DFT-PBEsol run on tricalcium silicate (space group I4/mcm) (remark: doubtful) finished: average electron effective mass = 1.30 mₑ
LDA (VWN) run on Nb2Sn2S7Se (space group P3m1) finished: density of states within about 0.4 eV of the Fermi energy = 0.519 states/eV per atom
DFT-PBEsol run on CrNi (space group Pm-3m) finished: mass per unit volume = 7.940 g/cm^3, mean nearest-neighbour distance = 2.468 Å, a-axis length = 2.850 Å, mean bond length between the Ni site and its 8 nearest neighbours = 2.468 Å
HSE06+BSE run on MoO3-II (space group P21/m), -3% uniaxial strain along [100] finished: binding energy of the first direct exciton = 0.474 eV, energy of the first bright exciton = 2.947 eV, BSE refractive index at 589 nm = 2.650 [experiment: unstrained MoO3 (Pnma): refractive index = 2.3]
rVV10 run on C2H6N10S2 (space group P-1) (remark: without LO-TO splitting) finished: highest-frequency Γ mode without LO–TO splitting = 2914 cm-1
DFT-PBEsol run on FePd4Ni4 (space group I4/mmm), biaxially strained by -3% in the (110) plane finished: net spin moment = 0.77 μ_B/atom
DFT-HSE06 run on zinc silicate (space group I-42d), pressure: 2.5 GPa finished: average volume per atom = 11.3 Å3/atom [experiment: Zn2SiO4 (R-3) at ambient pressure: volume = 12.52 Å³/atom (diffraction)]
WC run on C15 ZrCo2 finished: average volume per atom = 13.2 Å3/atom [experiment: volume = 13.89 Å³/atom (diffraction)]
DFT-PBEsol run on Sr2AgHgBi2 (space group P3m1) finished: density of states within about 0.4 eV of the Fermi energy = 0.305 states/eV per atom
DFT-r2SCAN run on Zn4Be3Se3Te4 (space group R3m) finished: mass per unit volume = 5.227 g/cm^3, mean nearest-neighbour distance = 2.409 Å, a-axis length = 4.053 Å, cell length c = 69.40 Å, mean bond length between the Be site and its 4 nearest neighbours = 2.431 Å
PET-OMat-S (machine-learned potential) run on Y2CoNi4Ge3 (space group P-4m2) (remark: without LO-TO splitting) finished: highest-frequency Γ mode without LO–TO splitting = 272 cm-1
rev-vdW-DF2 run on Ga3AlSe3S (space group P3m1), +1.5% biaxial strain in the (0001) plane finished: calculated band gap = 0.70 eV